DFT results

Task: estimate the PBE result for Ni2GeSi (P21/m).
Answer: density of electronic states g(E) within roughly 0.4 eV on either side of the Fermi level 0.324 states/eV per atom

Task: estimate the rev-vdW-DF2 result for a free-standing 2D crystal of Ge<sub>2</sub>C<sub>3</sub> (R3m, no. 160) (2-layer) (remark: doubtful).
Answer: workfunction 4.56 eV

Q: What does LDA give for Ag2F (P-3m1)?
A: The calculated energy gap is 0.00 eV.
When it is measured, the band gap is 0 eV (a metal, no gap).

Task: estimate the r2SCAN result for a neutral Pb antisite on the As site (8-fold site) in PbMg<sub>4</sub>P<sub>2</sub>As<sub>2</sub> (P4/mmm, no. 123) (36-atom host supercell) (remark: doubtful).
Answer: density of electronic states g(E) within roughly 0.4 eV on either side of the Fermi level 0.464 states/eV per atom

Task: estimate the r2SCAN result for a substitutional N impurity at the O site in zircon-type VLaO<sub>4</sub> (12.5% N-doped).
Answer: calculated largest E<sub>g</sub> near the Fermi energy 1.330 eV and calculated HOMO-LUMO energy gap ΔE<sub>HL</sub> 0.900 eV
In experiments on undoped VLaO4 (monoclinic monazite, P21/c), the band gap is 3.5 eV (powder).

Task: estimate the PBEsol result for the (11-20) LiNbO3-type TaLiO<sub>3</sub> surface (10.3-Å-thick slab).
Answer: E<sub>vac</sub> − E<sub>CBM</sub> 3.40 eV

Task: estimate the LDA result for a free-standing 2D crystal of ordered W<sub>0.5</sub>Mo<sub>0.5</sub>Se<sub>2</sub> (Pm, no. 6) (4-layer) (remark: doubtful).
Answer: E<sub>vac</sub> − E<sub>CBM</sub> 4.34 eV

Task: estimate the PBE result for the (11-20) surface of Hg2SSe (P3m1) (8.7 Å film).
Answer: E<sub>vac</sub> − E<sub>CBM</sub> 4.72 eV

Task: estimate the MACE-MPA-0+D3(BJ) (machine-learned potential) result for a substitutional Al impurity at the Si site (site 2 of 3) in 6H-SiC (P6<sub>3</sub>mc, no. 186) (1 out of 24).
Answer: substitutional energy 0.80 eV

Task: estimate the PBE+D3(BJ) result for NbMoSe4 (Pmmn).
Answer: volume 20.3 Å³/atom

Q: What does PW91 give for a neutral Hf-site vacancy in ordered Hf<sub>0.5</sub>Zr<sub>0.5</sub>O<sub>2</sub> (P-4m2, no. 115) (24-atom host supercell)?
A: The total spin magnetic moment of the cell is 4 μB and the max. atomic spin moment m<sub>s</sub> is 0.752 μB.

Task: estimate the LDA result for a substitutional As impurity at the Ge site in TaGe<sub>2</sub> (P3<sub>2</sub>12, no. 153) (1 out of 18) (remark: doubtful: it includes the strain energy of another functional's geometry).
Answer: substitutional energy 0.10 eV

Q: What does r2SCAN give for the (110) zinc blende AlSb surface (13.1-Å-thick slab)?
A: The ionization potential is 5.07 eV.
When the (110) surface of AlSb (F-43m) is measured, the ionisation energy is 5.22 eV (single crystal, (110) face, 2e+17 carriers per cm³, 300 K, p-type, photoemission threshold).

Q: What does LDA give for the (11-20) AlB2-type VB<sub>2</sub> surface (P6/mmm, no. 191) (6.0-Å-thick slab) (remark: doubtful: it includes the strain energy of another functional's geometry)?
A: The surface formation energy is 3.85 J m⁻².

Q: What does PBEsol give for a neutral Nb antisite on the Ti site in ordered TiTa<sub>0.5</sub>Nb<sub>0.5</sub>Si<sub>4</sub> (Cm, no. 8) (24-atom host supercell)?
A: The mean outward relaxation of the nearest neighbours around the defect is 0.028 Å and the maximum host-atom displacement is 0.041 Å.

Task: estimate the PBE result for the (11-20) Al<sub>3</sub>B<sub>2</sub>P<sub>2</sub>As<sub>3</sub> surface (R3m, no. 160) (5.6-Å-thick slab).
Answer: surface formation energy 0.70 J m⁻²